First-principles data

We ran r2SCAN on the (010) surface plane of CHf2N (space group Pmmn) (4.6 Å film) and found that its workfunction is 2.34 eV.

When the (11-20) surface of NaInS2 (space group R-3m) (7.6 Å film) is calculated with HSE06@PBE, the ionization potential is 6.41 eV.

We ran r2SCAN on Ga-site Cd (Cd(Ga)) (site 3 of 5) in Ga5In3N8 (space group P3m1) (1 in 15) and found that its theoretical largest eigenvalue gap in the neighborhood of the Fermi level is 0.538 eV and its theoretical occupied-unoccupied gap is 0.000 eV.

We ran r2SCAN on the (010) surface plane of Pt3SSe4Te (space group Cm) (7.6 Å film) and found that its density of electronic states g(E) within roughly 0.2 eV on either side of the Fermi level is 0.476 states/eV per atom.

We ran PBEsol on the (100) surface plane of Ge2Pd2Sr (space group I4/mmm) (4.4 Å film) and found that its surface energy per unit area is 1.00 J m⁻².

We ran LDA on GeO8SiSn2 (space group Immm) (remark: doubtful: it includes the strain energy of another functional's geometry) and found that its mixing enthalpy with respect to Cmmm SnGeO4 and Cmmm SnSiO4 is 3.158 meV/atom.

When the (100) surface plane of MgPb (space group Pmma) (16.0 Å film) is calculated with PBEsol (remark: doubtful: the cells may differ in a second way, such as a distortion that only some of them made, so their differences needn't come from the stated change), the average nearest-neighbor distance ⟨dNN⟩ is 3.188 angstrom, the slab thickness d between the centres of the outermost atoms is 13.32 angstrom and the shortest interatomic distance is 3.186 angstrom.

When the (100) surface plane of ClKO3 (space group Pnma) (20.7 Å film) is calculated with HSE06@PBE, the electron affinity χ is 0.73 eV.

When a neutral Sn-site vacancy (V(Sn)) in O3PbSn (space group Cmcm) (30-atom cell, from the pure elements) is calculated with PBE+D3(BJ), the energy of formation is 7.60 eV.

When the (0001) surface plane of β-N4Si3 (4.4 Å film) is calculated with PBEsol, the average nearest-neighbor distance ⟨dNN⟩ is 1.671 angstrom, the slab thickness d between the centres of the outermost atoms is 3.616 angstrom and the shortest interatomic distance is 1.614 angstrom.

When a neutral Te-on-S antisite (site 2 of 3) in a sheet of HfZrS3Te (36-atom cell, from the pure elements) is calculated with PBEsol, the energy of formation is 1.19 eV.

We ran PBE on the (11-20) surface plane of As2Ga3P (space group P3m1) (3.9 Å film) and found that its electron affinity χ is 3.62 eV.

Experiment gives S2Sn (P-3m1) an electron affinity of 4.16 eV (single crystal, 300 K, slight surface contamination, possible band bending, XPS and IPES). When a 2D sheet of 4H-S2Sn (3 layers) is calculated with PBE+D3, the electron affinity χ is 5.50 eV.

When a (11-20) film of K2PtC2 (about 10 Å thick (on the ordered crystal's own axes)) is calculated with PBEsol, the theoretical electronic band gap is 0.59 eV.

In experiments on bulk HfSe2 (1T, P-3m1), the smallest direct gap is 2.02 eV (reflectivity). We ran HSE06@PBE on a sheet of 1T-HfSe2 (space group P-3m1) (3 layers) and found that its theoretical minimum direct energy gap is 2.391 eV.

When S-site P (P(S)) (site 2 of 4) in BeS4Zn3 (space group P3m1) (1 in 16) is calculated with LDA (remark: doubtful: it includes the strain energy of another functional's geometry), the substitutional energy is 2.84 eV.

We ran MACE-MPA-0 (machine-learned potential) on a neutral N-site vacancy (V(N)) in CNNbTi (space group R3m) (28-atom cell, from the pure elements) and found that its energy of formation is 1.96 eV.

When the neutral O interstitial (O(i)) in AsPSnZn (space group Cc) (32-atom cell) is calculated with HSE06+D3(BJ), the theoretical largest eigenvalue gap in the neighborhood of the Fermi level is 1.229 eV and the theoretical occupied-unoccupied gap is 1.229 eV.

When As2In5Sb3 (space group R3m) is calculated with PET-OMat-S (machine-learned potential), the mean atomic volume is 33.7 Å³ per atom.

When the (100) surface plane of HfO4Zr (space group C2/m) (5.9 Å film) is calculated with PBE (remark: doubtful: the cells may differ in a second way, such as a distortion that only some of them made, so their differences needn't come from the stated change), the ionization potential is 6.67 eV.

We ran PBEsol on the (010) surface of WMn (space group Cmmm) (8.6 Å film) and found that its surface energy per unit area is 3.16 J m⁻².

We ran PBE on the (010) surface of In2GaAsSb2 (space group Imm2) (6.7 Å film) and found that its average nearest-neighbor distance ⟨dNN⟩ is 2.707 angstrom, its slab thickness d between the centres of the outermost atoms is 4.919 angstrom and its shortest interatomic distance is 2.676 angstrom.

We ran revPBE on AsGaIn2P2 (space group Cm) and found that its mean atomic volume is 26.0 Å³ per atom.

As measured, GeTe (R3m) has an electron affinity of 4.2 eV (2e+20 carriers per cm³, from Al-Al2O3-GeTe junction, tunnelling). We ran HSE06@PBE on the (11-20) surface of α-GeTe (space group R3m) (12.5 Å film) and found that its electron affinity χ is 3.91 eV.

We ran PBEsol on Sb-site Te (Te(Sb)) (next to 1 Al and 3 B) in AlBSb2 (space group P3m1) (1 in 18) and found that its substitutional energy is 0.81 eV.

We ran PBEsol on TaNbP2 (space group Cm) and found that its density of electronic states g(E) within roughly 0.4 eV on either side of the Fermi level is 0.208 states/eV per atom.

We ran PBEsol on the (001) surface plane of PbS4W (space group I41/a) (15.5 Å film) and found that its electron affinity χ is 5.27 eV.

We ran PET-OMat-S (machine-learned potential) on a 2D sheet of Ga6S2SeTe3 and found that its formation energy is -0.44 eV atom⁻¹.

We ran PET-OMAD-S (machine-learned potential) on Ga2PSb (space group P3m1) and found that its formation energy is -0.19 eV atom⁻¹.

We ran PBEsol on HfO6Pb2Sn (space group Pmm2) and found that its mean atomic volume is 13.9 Å³ per atom.

When the (010) surface plane of MnP-type GePd (7.1 Å film) is calculated with PBE, the workfunction is 4.41 eV.

When CSi6Sn (space group R3m) is calculated with optB86b-vdW, the density of electronic states g(E) within roughly 0.4 eV on either side of the Fermi level is 0.140 states/eV per atom.